Computed values

- CaMg2Sb2 in P-3m1, +1.5% uniaxial strain along [11-20]: PET-OMat-S (machine-learned potential) directionally averaged lattice thermal conductivity κL at 300 K 4.127 W m⁻¹ K⁻¹, in-plane (⊥ c) lattice thermal conductivity at 300 K 4.234 W m⁻¹ K⁻¹, lattice thermal conductivity parallel to c (300 K) 3.913 W m⁻¹ K⁻¹, isotropic average of the lattice thermal conductivity tensor at 300 K in the absence of isotopic disorder 4.168 W m⁻¹ K⁻¹ [lab value: unstrained CaMg2Sb2 (P-3m1): thermal conductivity = 4.55 W/(m K) (polycrystal, 295 K, laser flash)]
- BaSr2Te3 in P-3m1: PBEsol formation energy from the elements -1.75 eV per atom
- In2Al2P3Sb in R3m, (11-20) in-plane biaxial strain of +2%, no out-of-plane cell relaxation: PBEsol (remark: without LO-TO splitting) top zone-centre optical mode 407 cm⁻¹
- PtAl7 in P-1: r2SCAN intrinsic resistivity at 300 K 11.0 micro-ohm cm
- wurtzite SiC, +2.4% axial strain along [1-100] at fixed cross-section: LDA calculated lowest direct bandgap 3.704 eV [lab value: unstrained SiC (3C, F-43m): smallest direct gap = 6.0 eV (298 K)]
- PtGe2 in Fm-3m: MACE-MPA-0 (machine-learned potential) mean atomic volume 18.6 Å^3/atom [lab value: PtGe2 (Pnnm): volume = 17.39 Å³/atom (diffraction)]
- Mg6SO3Se2 in P1, (100) in-plane biaxial strain of +3%: r2SCAN+rVV10 mean atomic volume 17.8 Å^3/atom
- Y3AgAl3Ge2 in P-62m: HSE03 calculated bandgap 0.00 eV
- Cs2La2ZnCdTe6 in Amm2: PBEsol hole effective mass mh* harmonically averaged over directions 0.447 mₑ, highest Γ-point phonon frequency of the simulation cell 180.6 cm⁻¹, ΔH_mix relative to CsLaCdTe3 (Cmcm) and CsLaZnTe3 (Cmcm) 0.506 meV/atom
- Na2LaScSeS3 in Pm, (010) in-plane biaxial strain of +2%, no out-of-plane cell relaxation: r2SCAN+rVV10 strain energy 6.255 meV/atom, half-trace of the in-plane stress tensor (compression negative) 2.057 GPa
- LiBa2AgSb2 in P-6m2: PET-MAD-S 1.6 (machine-learned potential) mean atomic volume 31.8 Å^3/atom
- Ba2LiAuAs2 in P-6m2: HSE06 elastic constant C33 70.74 GPa, elastic constant C44 28.81 GPa, ν (Hill average) 0.222, polycrystalline longitudinal sound velocity 3.733 km/s, transverse elastic wave velocity in the polycrystal 2.232 km/s, ΘD (elastic) 244.3 K
- BaBe2Sb2 in I4/mmm: MACE-MPA-0 (machine-learned potential) lowest zone-center optical phonon frequency (negative if imaginary) 43.14 cm⁻¹
- Ca5VO6 in C2/m, ε_[010] = -2%, uniaxial: r2SCAN (remark: not the ground state) mean atomic volume 12.9 Å^3/atom
- cubic perovskite BaFeO3, (111) in-plane biaxial strain of +2.4%: r2SCAN-L density of states within about 0.2 eV of the Fermi energy 0.227 states/eV per atom, spin polarisation near the Fermi level 0.77 %, maximum local spin moment 3.100 μ_B, strain energy 13.00 meV/atom, half-trace of the in-plane stress tensor (compression negative) 7.169 GPa
- NaLi3S2 in P-4m2: HSE06 calculated lowest direct bandgap 4.485 eV
- ZnTeO4 in P2/c: HSE06 calculated lowest direct bandgap 3.220 eV
- CrRh4 in I4/m: SevenNet-0 (machine-learned potential) mean atomic volume 13.8 Å^3/atom
- CsK3SSe in R3m: RS-DDH calculated bandgap 4.01 eV
- BaSrZr2O6 in Imm2, at the lattice parameters of BaSrPb2O6: HSE06 calculated bandgap 4.85 eV
- BeO2 in Pa-3, (001) in-plane biaxial strain of -1%: PET-OMAD-S (machine-learned potential) mean atomic volume 6.4 Å^3/atom
- Pb4Cd2S3Se3 in C2/m, ε_[010] = +2.25%, uniaxial: LDA mean atomic volume 24.3 Å^3/atom
- CaAg2S2 in I4/mmm: PBE0 calculated bandgap 2.01 eV
- RuPt in Pm-3m: r2SCAN+SOC density of states within about 0.2 eV of the Fermi energy 1.482 states/eV per atom, mean magnitude of the group velocity on the Fermi surface 3.567 10⁵ m/s